DFT results

ordered Hf0.5Ti0.5TaO4 (P2/m)
functional: r²SCAN+rVV10
magnetic moment: 0.16 μB per atom

NiAu (Pm-3m), on the lattice of PdAu
functional: TPSS
remark: doubtful
magnetic moment: 0.19 μB per atom

V3Ti2Se7Te3 (P3m1), on the lattice of Hf3Ti2Se7Te3
functional: vdW-DF2
magnetic moment: 0.23 μB per atom

MnV5B8 (C2), -1% biaxial strain in the (100) plane
functional: GGA-PBEsol
remark: doubtful
magnetic moment: 0.02 μB per atom

HfTiCoIn (P4mm), -1% uniaxial strain along [110]
functional: r²SCAN
magnetic moment: 0.36 μB per atom

Fe2Al (P-3m1)
functional: revTPSS
magnetic moment: 1.48 μB per atom

D019 WCo3 (P63/mmc), +1.6% biaxial strain in the (10-10) plane
functional: r²SCAN
magnetic moment: 0.48 μB per atom

TiVSn2S8 (P2/m), +2% biaxial strain in the (001) plane
functional: r²SCAN+D3(BJ)
magnetic moment: 0.08 μB per atom

MnRu3Al2 (P4/mmm), on the lattice of MnCo3Al2
functional: GGA-PBEsol
magnetic moment: 0.32 μB per atom

Sr2CoReO6 (I4/m)
functional: LAK
remark: doubtful
magnetic moment: 0.20 μB per atom

ErZrCo2 (P4/mmm)
functional: PBEsol+U
magnetic moment: 0.98 μB per atom

Li2MnSnSe4 (I-4)
functional: HSE
magnetic moment: 0.00 μB per atom

Ba2RuPbS6 (P4/mmm)
functional: BLYP
magnetic moment: 0.29 μB per atom

TlMnBr3 (Pm-3m)
functional: GGA-PBEsol
magnetic moment: 0.00 μB per atom

Fe2PdPtTe8 (C2/m), +1% biaxial strain in the (001) plane
functional: r²SCAN
remark: doubtful: the cells may be in different spin or electronic states, so their differences needn't come from the stated change
magnetic moment: 0.33 μB per atom

V3Te4 (C2/m)
functional: r²SCAN
magnetic moment: 0.96 μB per atom

MnSe (manganese selenide) (P63/mmc), spins parallel
functional: mBEEF
remark: doubtful: it relaxed to a cell whose proportions differ from the given one's by over 8%
magnetic moment: 2.50 μB per atom

Pd2MnGa (Fm-3m), on the lattice of Co2MnGa
functional: GGA-PBEsol
magnetic moment: 0.91 μB per atom

CoPd4 (I4/m), spins alternating (110) planes
functional: GGA-PBEsol
magnetic moment: 0.00 μB per atom

Ru5CoNi2 (I4/mmm)
functional: r²SCAN
magnetic moment: 0.29 μB per atom

FeCo2Ge (P4/mmm), +0.8% biaxial strain in the (001) plane
functional: r²SCAN
magnetic moment: 1.46 μB per atom
experiment: unstrained FeCo2Ge (Fm-3m): saturation moment per atom 1.427 μB (polycrystal, 1.8 K, VSM)

VOCl (vanadium(III) oxychloride), two-dimensional crystal, +2.4% biaxial strain in its plane
functional: WC
magnetic moment: 0.67 μB per atom

FeCu (P4/mmm)
functional: r²SCAN-L
magnetic moment: 1.38 μB per atom
experiment: FeCu (alloy, Fm-3m): saturation moment per atom 1.162 μB (0 K, saturation magnetization)

Hf3RhMn2Al3 (P-62m)
functional: rev-vdW-DF2
magnetic moment: 0.32 μB per atom

Pt2Pd2Ni5 (C2/m)
functional: OFR2
magnetic moment: 0.57 μB per atom

CoPdAu2In (P3m1)
functional: AM05
magnetic moment: 0.00 μB per atom

Rb4MoS4 (P-43m), +2.4% shear strain between [110] and [001]
functional: HSE06@PBE
magnetic moment: 0.22 μB per atom

PdCo2PtGe2 (Amm2), at 3 GPa
functional: vdW-DF2
magnetic moment: 0.00 μB per atom

UNBr (uranium nitride bromide) (P4/nmm)
functional: r²SCAN+D3(BJ)
magnetic moment: 0.67 μB per atom

α-TiCl3 (R-3), on the lattice of VCl3
functional: rev-vdW-DF2
magnetic moment: 0.25 μB per atom

CePd2Al3In5 (Cm), +1.5% biaxial strain in the (100) plane
functional: r²SCAN
magnetic moment: 0.10 μB per atom

ZnFe2O4 (zinc ferrite) (I41/amd)
functional: GGA-PBEsol
magnetic moment: 0.00 μB per atom